DFT results

At the rVV10 level, MoPI (space group P-6m2, No. 187) shows a DOS near E_F (about ±0.2 eV) of 0.726 states/eV per atom. As measured, CdGa2Te4 (I-4) has a refractive index of 3 (spectroscopic ellipsometry). According to DFT (PBE), defect chalcopyrite cadmium gallium telluride (space group I-4, No. 82) (remark: doubtful) has an average electronic part of the relative permittivity of 10.01 and a directionally averaged long-wavelength refractive index of 3.163.